Calculated properties

CaMg2CdO4 (Cmmm, No. 65), -1.5% biaxial strain in the (001) plane by TASK → calculated bandgap energy 4.29 eV
SrAg3Ga (I4mm, No. 107) by MS1 → ΔE_f -0.28 eV per atom
Mo2TaW2N5 (P3m1, No. 156) by r2SCAN+SOC → DOS near E_F (about ±0.2 eV) 0.452 states/eV per atom
RuPt2AgAl2 (P-4m2, No. 115) by r²SCAN → ρ_0λ along c 38.99 10⁻¹⁶ Ω m²
Ba2SiO4 (I4/mmm, No. 139) by G0W0+BSE → BSE refractive index at 589 nm 2.048 [experiment: Ba2SiO4 (Pnma): refractive index 1.83 (at 589 nm, greatest principal value, immersion)]
CaNi2PtAl2 (Cmmm, No. 65) by GAM → polycrystalline P-wave velocity 5.433 km/s, polycrystalline transverse sound velocity 3.198 km/s, θ_D from the mean sound velocity 418.0 K
Li2LaO6I (R-3, No. 148), at 8 GPa by HSE → calculated bandgap energy 5.15 eV
Cs3CuF6 (P-1, No. 2) by HSE → cell volume per atom 20.9 Å3/atom